When HfSnO4 (space group P-421m) is calculated with DFT (PBE), the ΔH$_f$ is -2.54 eV/atom.

We ran DFT (PBE) on an In dopant on a Hg site (next to 4 S) in Cd$_3$Hg$_2$S$_4$Se (space group R3m) (12.5% In) and found that its lattice parameter along the a axis is 4.264 Å, its c is 51.99 Å, its mean distance between the dopant and its 4 nearest neighbours is 2.545 Å and its per-atom volume change ΔV/V$_0$ is 0.759 %.

We ran vdW-DF on P substituting for C (site 1 of 3) in a sheet of PbSi3C3Sn (16.7% P) (remark: doubtful) and found that its average DOS within approximately ±0.4 eV of the Fermi level is 0.103 states/eV per atom.

We ran DFT (r2SCAN) on WC-type TaC (space group P$\bar{6}$m2) and found that its cell volume per atom is 11.5 A^3/atom. Measurements on TaC (Fm-3m) find a volume of 11.04 Å³/atom (diffraction).

When the (11$\bar{2}$0) NiPt surface (space group R$\bar{3}$m) (9.5 Å film) is calculated with MACE-MPA-0 (machine-learned potential), the surface energy is 2.06 J/m².

We ran DFT (PBEsol) on a neutral Bi vacancy in half-Heusler MgCuBi (space group F-43m) (24-atom cell) and found that its average outward displacement of the defect's nearest neighbors is 0.088 Å and its maximum host-atom displacement Δr$_{max}$ is 0.166 Å.

When RuCoGaAl (space group P4mm) is calculated with SevenNet-0 (machine-learned potential), the cell volume per atom is 12.8 A^3/atom.

When the (010) PtGe$_2$ surface (space group Pnnm) (12.6 Å film) is calculated with DFT (PBE), the computed energy band gap is 0.00 eV. Experimentally, bulk PtGe2 (Pnnm) has a band gap of 0 eV (metallic, no gap).

We ran DFT (PBEsol) on Au$_2$As$_2$P (space group C2/m) and found that its cell volume per atom is 20.9 A^3/atom.

We ran DFT (PBE) on ordered W$_{0.5}$Mo$_{0.5}$N (space group P3m1) and found that its lattice parameter along the a axis is 2.937 Å and its c is 19.08 Å.

We ran MACE-MPA-0+D3(BJ) (machine-learned potential) on InGaZnO4 (space group R3m) and found that its cell volume per atom is 12.0 A^3/atom.

We ran DFT (PBEsol) on the (010) surface of Ta3CN2 (space group Cm) (4.4 Å film) and found that its mean NN distance is 2.088 Å, its slab thickness between the outermost nuclei is 2.772 Å and its shortest interatomic distance is 2.013 Å.

We ran DFT (PBEsol) on a neutral In vacancy in In (space group R$\bar{3}$m) (27-atom cell, from the pure elements) and found that its formation energy E$_f$ is 0.42 eV. In experiments on In (I4/mmm), the vacancy formation energy is 13.1 kcal/mol.

We ran hybrid DFT (HSE06) on LiAgPdH$_2$ (space group Cmcm) and found that its computed energy band gap is 0.00 eV.

We ran PBE0@PBE on the (110) zinc-blende Si$_{0.5}$Ge$_{0.5}$ surface (space group F$\bar{4}$3m) (5.9 Å film, hydrogen-capped) and found that its computed minimum direct band gap is 2.820 eV.

When the (0001) surface of SnGe (space group R-3m) (14.4 Å film, hydrogen-capped) is calculated with DFT (r2SCAN), the EA is 4.54 eV.

When TiSnSe (space group P3m1) is calculated with DFT (PBE), the computed energy band gap is 0.00 eV.

When a Pb dopant on a Zr site in Zr$_2$CSe (space group R$\bar{3}$m) (1 in 14) is calculated with DFT (PBEsol), the lattice parameter along the a axis is 3.468 Å, the c is 19.00 Å, the mean distance between the dopant and its 3 nearest neighbours is 2.496 Å and the per-atom volume change ΔV/V$_0$ is 2.330 %.

We ran DFT (PBEsol) on the (010) SnSi$_2$Ge$_3$ surface (space group Imm2) (18.0 Å film, hydrogen-capped) and found that its valence band maximum below the vacuum level is 4.08 eV.

When hexagonal Pd2Ge (space group P-62m) is calculated with MACE-MPA-0 (machine-learned potential), the highest Γ-point phonon frequency of the simulation cell is 227.9 cm-1.

When the (010) In$_2$AlPAs$_2$ surface (space group Cm) (8.4 Å film) is calculated with PBE0@PBE, the computed minimum direct band gap is 2.549 eV.

We ran revPBE on the (110) B2 SiRu surface (8.2 Å film) and found that its average DOS within approximately ±0.2 eV of the Fermi level is 0.428 states/eV per atom.

We ran DFT (PBE) on the (110) ordered Hf$_{0.5}$Zr$_{0.5}$N surface (space group P4/mmm) (6.9 Å film) and found that its mean NN distance is 2.217 Å, its slab thickness between the outermost nuclei is 4.781 Å and its shortest interatomic distance is 2.140 Å.

We ran DFT (r2SCAN) on a neutral missing La atom (8-fold site) in La$_5$Sb$_3$ (space group P6$_3$/mcm) (32-atom cell, Sb-rich) and found that its formation energy E$_f$ is -0.59 eV.

When the (010) LiLa$_2$RuO$_6$ surface (space group P2$_1$/c) (8.7 Å film) is calculated with DFT (PBE) (remark: not the ground state), the mean NN distance is 2.019 Å, the slab thickness between the outermost nuclei is 7.760 Å and the shortest interatomic distance is 1.868 Å.

When ordered In$_{0.25}$Ga$_{0.75}$N (space group Cm) is calculated with hybrid DFT (HSE06), the computed energy band gap is 2.14 eV. When In0.25Ga0.75N (alloy, P63mc) is measured, the band gap is 2.55 eV (film, 105 nm, 295 K, optical transmission).

When the (001) surface of Cu3Al2 (space group C2/m) (12.9 Å film) is calculated with DFT (PBEsol), the average DOS within approximately ±0.2 eV of the Fermi level is 0.299 states/eV per atom.

We ran PBE0@PBE on the (100) HfMoO$_5$ surface (space group Pmn2$_1$) (3.8 Å film) and found that its valence band maximum below the vacuum level is 8.34 eV.

When ZrSiC$_2$ (space group R3m) is calculated with SevenNet-l3i5 (machine-learned potential) (remark: without LO-TO splitting), the highest Γ-point phonon frequency is 735 cm-1.

When cubic GeTe (space group Fm-3m) is calculated with DFT (PBEsol), the cell volume per atom is 25.5 A^3/atom. In the lab, it shows a volume of 27.16 Å³/atom (diffraction).

We ran AM05 on layered LiTiO$_2$ and found that its average DOS within approximately ±0.4 eV of the Fermi level is 0.402 states/eV per atom.

We ran DFT (PBEsol) on a sheet of Al3GaN4 (remark: doubtful: the cell and its end members may not have kept one structure) and found that its alloy formation energy referenced to the corresponding AlN and GaN sheets is 2.848 meV atom⁻¹.